Q: What does WC give for a (1 0 0) slab of monoclinic TiVGeSi3 [C2] (6.3 Å film)?
A: The computed Eg is 0.0 eV.

Q: What does r2SCAN give for orthorhombic AlSb (aluminum antimonide) [Cmcm] (remark: doubtful: it relaxed to a cell whose proportions differ from the given one's by over 8%)?
A: The computed Eg is 0.0 eV.
Experiment gives AlSb (sphalerite, F-43m) a band gap of 1.6 eV (298 K).

Task: estimate the GLLB-SC result for a sheet of beta-InSe [P63/mmc] (2 layers).
Answer: computed Eg 2.0 eV
When bulk InSe (P63/mmc) is measured, the band gap is 1.34 eV (single crystal, 17 K, optical absorption edge).

Task: estimate the PBEsol result for a sheet of In4TeS3.
Answer: computed Eg 1.8 eV

Q: What does HSE06 give for an isolated sheet of rhombohedral antimony selenide (3 layers)?
A: The computed Eg is 0.3 eV.
Measurements on bulk Sb2Se3 (orthorhombic, Pnma) find a band gap of 1.2 eV (0 K, approximate).

Q: What does r2SCAN+rVV10 give for an isolated sheet of hexagonal BN (boron nitride) [P-6m2] (1 layer)?
A: The computed Eg is 5.2 eV.
When BN (P-6m2) is measured, the optical gap is 6.1 eV (film, 1 layer, 10 K, deep-UV reflectance and photoluminescence).

Q: What does r2SCAN+rVV10 give for a (0 0 1) slab of orthorhombic IrGe [Pnma] (12.5 Å film)?
A: The computed Eg is 0.0 eV.
As measured, bulk IrGe (Pnma) has a band gap of 0 eV (a metal, no gap).

Q: What does r2SCAN give for the (11-20) surface of CaSiGe [R3m] (11.7 Å film)?
A: The computed Eg is 0.0 eV.

Task: estimate the HSE06@PBE result for a (0 0 1) slab of cubic ZrOS (zirconium oxysulfide) [P2_13] (8.5 Å film).
Answer: computed Eg 3.3 eV

Q: What does PBE0@PBE give for chlorargyrite (silver chloride)?
A: The computed Eg is 3.1 eV.
Measurements on it find a band gap of 3.27 eV (indirect).

Task: estimate the HSE06 result for zinc-blende BeSe [F-43m].
Answer: computed Eg 3.5 eV
In the lab, it shows a band gap of 4.0 eV.

Q: What does revPBE+D3(BJ) give for rhombohedral CdSnO3 (cadmium metastannate) [R32]?
A: The computed Eg is 0.5 eV.
Experiment gives CdSnO3 (perovskite) a band gap of 3.0 eV.

Task: estimate the HSE06 result for LiNbO3-type magnesium metasilicate.
Answer: computed Eg 6.8 eV
Measurements on MgSiO3 (enstatite, Pbca) find a band gap of 8.8 eV (300 K, normal-incidence specular reflectance).

Q: What does PBE0@PBE give for a thin (110)-oriented layer of ZnSe (zinc selenide) (about 8 Å thick)?
A: The computed Eg is 3.6 eV.

Q: What does HSE06 give for a (11-20) slab of rhombohedral ordered AlSb0.5P0.5 [R3m] (4.1 Å film)?
A: The computed Eg is 2.5 eV.

Q: What does PBE+D3(BJ) give for the (11-20) surface of Ga2AlAs2Sb [P3m1] (4.2 Å film)?
A: The computed Eg is 1.4 eV.

Q: What does WC give for a (11-20) slab of rhombohedral CdSiN2 [R3m] (6.3 Å film)?
A: The computed Eg is 0.7 eV.

Task: estimate the PBEsol result for a (1 1 0) slab of rock-salt cadmium oxide (20.3 Å film).
Answer: computed Eg 0.0 eV
In experiments on bulk CdO (Fm-3m), the optical gap is 2.1 eV (mostly optical gaps, may exceed electronic gap).

Task: estimate the PBE0@PBE result for trigonal Mg3Cd3SeS5 [P31m].
Answer: computed Eg 3.3 eV

Task: estimate the r2SCAN result for hexagonal Tl2VCS [P-6m2].
Answer: computed Eg 0.0 eV

Q: What does r2SCAN give for a (0 0 1) slab of cubic SnSe2 (tin diselenide) [Fd-3m] (11.1 Å film)?
A: The computed Eg is 0.5 eV.
Measurements on SnSe2 (P-3m1) find a band gap of 1.0 eV (n-type).

Task: estimate the HSE06@PBE result for an isolated sheet of rhombohedral ordered InSe0.5S0.5 [R3m] (3 layers).
Answer: computed Eg 1.5 eV

Task: estimate the LDA result for the (100) surface of ZrO2 [Pca21] (7.8 Å film).
Answer: computed Eg 3.5 eV
In experiments on ZrO2 (phase not stated), the band gap is 5.8 eV (gate oxide).

Task: estimate the PBE result for the (010) surface of RuIrGe2 [Pmn21] (5.9 Å film).
Answer: computed Eg 0.0 eV